[PBE] trigonal CrSe2 [P-3m1, trigonal]: net magnetization = 0.7 μ_B/atom
[PBEsol] tetragonal BaCa2PAs [P4mm, tetragonal]: average electron effective mass = 0.32 m0
[PBEsol+U] cubic BaTiO3 [Pm-3m, cubic], at 4 GPa, starting from the I4/mcm structure (remark: doubtful: it includes the strain energy of another functional's geometry): enthalpy relative to the Pm-3m phase = -0.17 meV atom⁻¹
[PBEsol] CaSi2 [I4/mmm]: formation energy from the elements = -0.2 eV atom⁻¹ [experiment: CaSi2 (6-layer polytype, R-3m): formation enthalpy = -113.4 kJ/mol (powder, 298 K, Knudsen effusion mass spectrometry and microbalance)]